Computed values

At the HSEsol level, L12 TmPt₃ shows an enthalpy of formation of -1.22 eV/atom. Measurements on it find a formation enthalpy of -364 kJ/mol (give or take 0.022, by direct synthesis calorimetry).
At the r2SCAN-L level, B₆P (boron subphosphide) (#166) shows a lattice constant a of 5.980 Å and a c of 11.831 Å. Experiment gives B6P (R-3m) a = 5.992, c = 11.861 Å (rhombohedral, ceramic, hexagonal setting, powder X-ray diffraction).
According to revPBE, scheelite-type BaWO4 (I41/a) (remark: the highest of several in any direction) has an ω_LO(Γ) of 859 cm⁻¹.
According to HSEsol, brownmillerite-type Sr₂Co₂O₅ (#46) has a B_0 of 124 GPa.
According to r2SCAN+D3, sillenite-type Bi₁₂TiO₂₀ has an elastic stiffness constant C33 of 136 GPa, an elastic stiffness constant C44 of 26.5 GPa and an elastic stiffness constant C66 of 26.5 GPa. In experiments on Bi12TiO20 (I23), the C44 is 25 GPa (295 K, piezoelectric resonance).
According to r2SCAN+D3, Cr2AlC MAX phase (P63/mmc) has a B_0 of 173 GPa. Experiment gives Cr2AlC (P63/mmc) a bulk modulus of 138 GPa (sound velocities).
According to vdW-DF3-opt2, CaFe4Sb12 (Im-3) has a longitudinal sound speed of 4.52 km s⁻¹, a shear wave velocity of 2.58 km s⁻¹ and a θ_D of 299 K.
According to DFT-HSE06, Cs₂MgSn₃Se₈ (#19) (remark: it relaxed far from the starting structure) has a lattice constant a of 7.996 Å, a b of 13.806 Å and a c of 18.772 Å. In the lab, Cs2MgSn3Se8 (P212121) shows a = 7.905, b = 12.766, c = 18.474 Å (293 K, diffraction, on the paper's own axes).
According to DFT (LDA), rock-salt uranium monoxide has a lattice constant a of 4.764 Å. When it is measured, a = 4.92 Å (NaCl type, 298 K).
At the G0W0 from r2SCAN level, marcasite-type ruthenium diphosphide (geometry optimized with r2SCAN) shows a theoretical smallest direct gap of 1.38 eV.
At the DFT-HSE06 level, Ba₂GdInTe₅ (#36) (after r2SCAN+rVV10 structural relaxation) shows a theoretical band-gap energy of 1.39 eV.
At the rVV10 level, GdPt₂ (#227) shows a spin magnetic moment μ_S on the gadolinium atom of 6.94 Bohr magnetons.
According to RPA, alpha-pentatantalum trisilicide (geometry optimized with r2SCAN) has an enthalpy of formation of -0.60 eV/atom. As measured, it has a formation enthalpy of -76 kcal/mol, or -0.412 eV/atom (298 K).
At the revTPSS level, ErPO₄ (erbium phosphate) (#141) (remark: without LO-TO splitting) shows a highest phonon wavenumber at q = 0 (without LO–TO splitting) of 1042 cm⁻¹. Measurements on it find a highest zone-centre phonon of 1058 cm⁻¹ (295 K, micro-Raman).
According to vdW-DF-cx, NaOsO3 (Pnma) has an elastic stiffness constant C33 of 255 GPa, an elastic stiffness constant C44 of 67.1 GPa and an elastic stiffness constant C66 of 72.9 GPa.
According to PBE+D3, CuHg(SeO₃)₂ (#14) has a spin magnetic moment μ_S on the copper atom of 0.60 Bohr magnetons.
At the RPBE level, monoclinic lithium metaborate shows a lattice constant a of 5.713 Å, a b of 4.429 Å, a c of 6.972 Å and a ∠(a, c) of 108.60 degrees. In experiments on it, a = 5.853, b = 4.346 Å (monoclinic, infinite BO2 chains, single crystal, P2_1/c setting, single-crystal XRD, on the paper's own axes).
According to revPBE, Reuss's bound, as under hydrostatic pressure, Ba2YCu3O7 (Pmmm) has a B_0 of 86 GPa. When Ba2YCu3O7 (Pmmm) is measured, the bulk modulus is 103 GPa (oxygen-deficient O7-δ, high-pressure X-ray diffraction).
At the DFT-r2SCAN level, CsYCdSe₃ (#63) shows a V/N of 32.1 A^3/atom. Experiment gives it a volume of 30.91 Å³/atom (153 K, diffraction).
According to PBE0, pyrite-type manganese diselenide (#205) has a spin magnetic moment μ_S on the manganese atom of 4.49 Bohr magnetons. When it is measured, the ordered moment is 5 μB (cubic, for Mn, 4.2 K).
At the r2SCAN+D4 level, K2O2 (Cmce) shows a V/N of 18.6 A^3/atom. Measurements on it find a volume of 19.10 Å³/atom (diffraction).
According to PBE0, Reuss's bound, as under hydrostatic pressure, 3R-cuprous chromite has a B_0 of 163 GPa. In the lab, it shows a bulk modulus of 156 GPa (3-layer polytype, powder, synchrotron XRD in diamond anvil cell).
According to evGW0, cubic barium stannate (#221) (geometry optimized with r2SCAN) has a theoretical band-gap energy of 3.18 eV. Experimentally, BaSnO3 (Pm-3m) has a band gap of 3.1 eV (perovskite).
According to MACE-MPA-0 (a learned potential that was trained on PBE), at its own relaxed structure and not DFT's, tetragonal Heusler Rh₂FeSn has a V/N of 15.3 A^3/atom.